According to rev-vdW-DF2, Cu1 Ge1 Sb2 Te5 (space group P3m1) (-1% strain applied along the [1-100] axis) has a lattice constant a of 4.165 Å, a lattice constant c of 16.72 Å, a density of 6.675 g/cm³, a mean distance to the nearest neighbour of 2.892 Å, a shortest distance from Ge to its first shell of neighbours of 2.930 Å and a longest distance from Ge to its first shell of neighbours of 2.999 Å.
At the PBEsol level, Mg1 Ti1 (space group R-3m) shows a lattice constant a of 2.884 Å, a lattice constant c of 15.46 Å, a density of 3.228 g/cm³, a mean distance to the nearest neighbour of 2.884 Å and a shortest distance from Ti to another atom of 2.884 Å.
According to PBEsol, a 2D sheet of ordered Hf<sub>0.5</sub>Zr<sub>0.5</sub>S<sub>2</sub> (uniaxial ε = +2.4% along the shortest lattice translation) has a lattice constant a of 3.700 Å, a lattice constant b of 6.225 Å, a mean distance to the nearest neighbour of 2.532 Å, a height between the outermost atoms of 2.866 Å, a shortest distance from Hf to its first shell of neighbours of 2.519 Å and a longest distance from Hf to its first shell of neighbours of 2.544 Å.
At the PBE level, Sc3Zn2InO8 (space group Cm) (+1.5% biaxial strain in the (010) plane) shows a lattice constant a of 18.14 Å, a lattice constant b of 3.364 Å, a lattice constant c of 6.034 Å, a density of 4.612 g/cm³, a mean distance to the nearest neighbour of 2.055 Å and a shortest distance from Zn to its first shell of neighbours of 2.006 Å.
According to PBEsol, Cs2Ge2Br3I3 (space group Cm) (-1.2% biaxial strain in the (001) plane) has a lattice constant a of 8.035 Å, a lattice constant b of 7.986 Å, a lattice constant c of 11.45 Å, a density of 4.662 g/cm³, a mean distance to the nearest neighbour of 2.921 Å and a shortest distance from I to its first shell of neighbours of 2.799 Å.
At the PBE level, Ti2CN (space group P-3m1) (+0.75% uniaxial strain along [0001]) shows a lattice constant a of 2.986 Å, a lattice constant c of 5.179 Å, a density of 5.056 g/cm³, a mean distance to the nearest neighbour of 2.150 Å, a shortest distance from N to its first shell of neighbours of 2.167 Å and a longest distance from N to its first shell of neighbours of 2.167 Å.
According to PBEsol, Nb1 Si6 Ta2 (space group C222) ((001) biaxial strain, ε = +1%) has a lattice constant a of 4.813 Å, a lattice constant b of 8.338 Å, a lattice constant c of 6.538 Å, a density of 7.890 g/cm³, a mean distance to the nearest neighbour of 2.567 Å and a shortest distance from Nb to its first shell of neighbours of 2.598 Å.
At the PBE+U level, Co1 Cu2 F1 O2 (space group P-3m1) shows a lattice constant a of 3.051 Å and a lattice constant c of 15.56 Å.
According to PBEsol, As2 Ba1 Cd1 O7 (space group P-1) ((001) biaxial strain, ε = -1.5%) has a lattice constant a of 5.733 Å, a lattice constant b of 7.215 Å, a lattice constant c of 7.834 Å, a density of 5.376 g/cm³, a mean distance to the nearest neighbour of 1.835 Å and a shortest distance from As to its first shell of neighbours of 1.686 Å. Experimentally, As2 Ba1 Cd1 O7 (P-1) has a = 5.811, b = 7.295, c = 7.72 Å (single crystal, single-crystal X-ray diffraction, on the paper's own axes).
According to PBE, As2 Ca1 Cd2 (space group P-3m1) ((0001) biaxial strain, ε = +1.5%) has a lattice constant a of 4.519 Å, a lattice constant c of 7.154 Å, a density of 5.445 g/cm³, a mean distance to the nearest neighbour of 2.835 Å, a shortest distance from Ca to its first shell of neighbours of 3.104 Å and a longest distance from Ca to its first shell of neighbours of 3.104 Å. Experimentally, unstrained As2 Ca1 Cd2 (CaAl2Si2 type, P-3m1) has a density of 5.74 g/cm³ (X-ray density, X-ray diffraction). Experimentally, unstrained As2 Ca1 Cd2 (P-3m1) has a = 4.391, c = 7.184 Å (diffraction).
According to PBE, ordered Hf<sub>0.5</sub>Ti<sub>0.5</sub>O<sub>2</sub> (space group P-42<sub>1</sub>m) ((110) biaxial strain, ε = -2.4%) has a lattice constant a of 4.727 Å, a lattice constant c of 6.065 Å, a density of 7.119 g/cm³, a mean distance to the nearest neighbour of 1.959 Å, a shortest distance from Ti to its first shell of neighbours of 1.922 Å and a longest distance from Ti to its first shell of neighbours of 2.039 Å. When unstrained Hf0.5Ti0.5O2 (Pbcn) is measured, the density is 7.21 g/cm³.
At the PBEsol level, Si6 Ta2 Ti1 (space group C222) (-2% strain applied along the [010] axis) shows a lattice constant a of 4.743 Å, a lattice constant b of 8.055 Å, a lattice constant c of 6.571 Å, a density of 7.650 g/cm³, a mean distance to the nearest neighbour of 2.554 Å and a shortest distance from Ta to its first shell of neighbours of 2.597 Å.
At the PBE level, α-Zr (space group P6<sub>3</sub>/mmc) shows a lattice constant a of 3.231 Å, a lattice constant c of 5.179 Å, a density of 6.471 g/cm³, a mean distance to the nearest neighbour of 3.191 Å, a shortest distance from Zr to its first shell of neighbours of 3.191 Å and a longest distance from Zr to its first shell of neighbours of 3.231 Å. As measured, it has a = 3.232, c = 5.147 Å (alpha, close-packed hexagonal) and a density of 6506 kg/m³ (hcp).
According to PBE+U, Ca1 La1 O7 V3 (space group P2<sub>1</sub>) has a lattice constant a of 5.569 Å, a lattice constant b of 8.211 Å, a lattice constant c of 7.673 Å and a β of the conventional cell of 90.00 °.
At the LDA level, Ge2 Se1 Sn1 Te2 (space group P3m1) shows a lattice constant a of 4.149 Å, a lattice constant c of 10.35 Å, a density of 6.437 g/cm³, a mean distance to the nearest neighbour of 2.831 Å, a shortest distance from Sn to its first shell of neighbours of 2.827 Å and a longest distance from Sn to its first shell of neighbours of 2.827 Å.
At the PBE level, MgGeSn2N4 (space group C2) shows a lattice constant a of 9.403 Å, a lattice constant b of 5.473 Å, a lattice constant c of 10.22 Å, a density of 5.347 g/cm³, a mean distance to the nearest neighbour of 2.044 Å and a β of the conventional cell of 112.8 °.
At the r2SCAN level, double perovskite LiSr<sub>2</sub>ReO<sub>6</sub> (space group Fm-3m) (+2% strain applied along the [111] axis) shows a lattice constant a of 7.879 Å, a density of 6.308 g/cm³, a mean distance to the nearest neighbour of 2.070 Å, a shortest distance from Li to its first shell of neighbours of 2.068 Å, a longest distance from Li to its first shell of neighbours of 2.068 Å and a mean transverse strain of -0.404 %.
According to PBE+D3(BJ), Mo1 Re1 Te4 (space group P-6m2) has a lattice constant a of 3.524 Å, a lattice constant c of 13.38 Å, a density of 9.145 g/cm³ and a mean distance to the nearest neighbour of 2.700 Å.
According to PBE, CeRhIn5 (space group P4/mmm) has a lattice constant a of 4.713 Å, a lattice constant c of 7.574 Å, a density of 8.067 g/cm³, a mean distance to the nearest neighbour of 2.932 Å, a shortest distance from In to its first shell of neighbours of 2.788 Å and a longest distance from In to its first shell of neighbours of 3.332 Å. In the lab, it shows a = 4.653, c = 7.538 Å (tetragonal HoCoGa5 type, single crystal, powder x-ray diffraction).
At the PBEsol level, B1 In1 N1 P1 (space group P3m1) (under 4 GPa pressure) shows a lattice constant a of 3.305 Å, a lattice constant c of 5.638 Å, a density of 5.313 g/cm³, a mean distance to the nearest neighbour of 1.803 Å, a shortest distance from N to its first shell of neighbours of 1.528 Å and a longest distance from N to its first shell of neighbours of 1.528 Å.
At the r2SCAN+D3(BJ) level, B1 In1 N2 (space group R3) shows a lattice constant a of 5.111 Å, a lattice constant c of 19.47 Å, a density of 5.214 g/cm³, a mean distance to the nearest neighbour of 1.629 Å, a shortest distance from N to its first shell of neighbours of 1.413 Å and a longest distance from N to its first shell of neighbours of 1.547 Å.
At the PBEsol level, ordered AlAs<sub>0.8</sub>Sb<sub>0.2</sub> (space group I-4m2) shows a lattice constant a of 4.091 Å, a lattice constant c of 28.82 Å, a density of 3.830 g/cm³, a mean distance to the nearest neighbour of 2.489 Å, a shortest distance from Al to its first shell of neighbours of 2.474 Å and a longest distance from Al to its first shell of neighbours of 2.616 Å.
According to PBE+D3(BJ), CuSbCl2I2 (space group P3m1) (at 2 GPa) has a lattice constant a of 4.052 Å, a lattice constant c of 11.01 Å, a density of 5.409 g/cm³, a mean distance to the nearest neighbour of 2.773 Å, a shortest distance from Cu to its first shell of neighbours of 2.693 Å and a longest distance from Cu to its first shell of neighbours of 2.717 Å.
According to r2SCAN, C5 Si1 (space group P3m1) has a lattice constant a of 2.726 Å, a lattice constant c of 6.744 Å, a density of 3.371 g/cm³ and a mean distance to the nearest neighbour of 1.589 Å.
At the PBE level, C1 In1 N2 Ti2 (space group Cm) (+1% strain applied along the [100] axis) shows a lattice constant a of 13.92 Å, a lattice constant b of 3.122 Å, a lattice constant c of 6.324 Å, a density of 6.229 g/cm³, a mean distance to the nearest neighbour of 2.144 Å and a shortest distance from C to its first shell of neighbours of 2.073 Å.
At the PBE level, N4 Nb2 Ta1 Zr1 (space group P2/m) (under 2.5 GPa pressure) shows a lattice constant a of 5.451 Å, a lattice constant b of 3.154 Å, a lattice constant c of 5.436 Å, a density of 9.692 g/cm³ and a mean distance to the nearest neighbour of 2.209 Å.
According to r2SCAN, Al2 Ir1 Rh1 (space group P4/mmm) ((001) biaxial strain, ε = +2%) has a lattice constant a of 3.044 Å, a lattice constant c of 5.888 Å, a density of 10.62 g/cm³, a mean distance to the nearest neighbour of 2.603 Å, a shortest distance from Ir to its first shell of neighbours of 2.617 Å and a longest distance from Ir to its first shell of neighbours of 2.617 Å.
At the PBEsol level, ordered Sn<sub>0.0625</sub>Ge<sub>0.1875</sub>Si<sub>0.75</sub> (space group Cm) ((100) biaxial strain, ε = +0.8%) shows a lattice constant a of 17.04 Å, a lattice constant b of 3.952 Å, a lattice constant c of 13.10 Å, a density of 3.253 g/cm³, a mean distance to the nearest neighbour of 2.379 Å and a shortest distance from Ge to its first shell of neighbours of 2.383 Å.
At the PBE level, SiGe (space group Pmm2) shows a lattice constant a of 3.975 Å, a lattice constant b of 7.940 Å, a lattice constant c of 5.599 Å, a density of 3.785 g/cm³, a mean distance to the nearest neighbour of 2.405 Å and a shortest distance from Si to another atom of 2.375 Å.
At the rev-vdW-DF2 level, ordered Sn<sub>0.75</sub>Ge<sub>0.25</sub>O (space group C2/m) shows a lattice constant a of 24.17 Å, a lattice constant b of 4.519 Å, a lattice constant c of 5.231 Å, a density of 5.845 g/cm³, a mean distance to the nearest neighbour of 2.078 Å and a β of the conventional cell of 101.4 °.
According to PBEsol, CdZnO2 (space group P3m1) (-2.25% biaxial strain in the (0001) plane) has a lattice constant a of 3.303 Å, a lattice constant c of 5.756 Å, a density of 6.404 g/cm³, a mean distance to the nearest neighbour of 2.006 Å, a shortest distance from O to its first shell of neighbours of 1.928 Å and a longest distance from O to its first shell of neighbours of 2.181 Å.
According to PBE, a 2D sheet of Cl6 Co1 Ir1 has a lattice constant a of 5.967 Å, a mean distance to the nearest neighbour of 2.284 Å, a height between the outermost atoms of 2.562 Å, a shortest distance from Ir to its first shell of neighbours of 2.353 Å and a longest distance from Ir to its first shell of neighbours of 2.353 Å.